Calculated properties

InYBa2Te5 (space group Cmc2_1, orthorhombic), at the r2SCAN+rVV10 geometry by HSE06 with spin-orbit coupling => computed energy gap 1.1 eV; vs measured: band gap = 1.36 eV (powder, diffuse reflectance)
cubic BAs by HSEsol => computed energy gap 1.8 eV; vs measured: band gap = 1.83 eV (zincblende, single crystal, UV-Vis transmission)